Computed values

With PBEsol, we obtain for CsCuS (Cmcm) (uniaxial [010] strain of -1.2%) a lowest zone-center optical phonon frequency (negative if imaginary) of 31.04 1/cm, an ε_∞ (isotropic average) of 4.401 and a mean long-wavelength refractive index of 2.098. Calculations on InGa4BAs6 (P3m1) with PET-MAD-S 1.6+D3(BJ) (machine-learned potential) yield a cell volume per atom of 21.8 Å3/atom. As measured, AgCNS (Pnnm) has a volume of 20.16 Å³/atom (diffraction). Calculations on AgCNS (Pnnm) with HSE06 yield a cell volume per atom of 22.1 Å3/atom. With PBEsol, we obtain for Na2ScBiS4 (P2/m) an elastic-constant Debye temperature T_D of 323.0 K.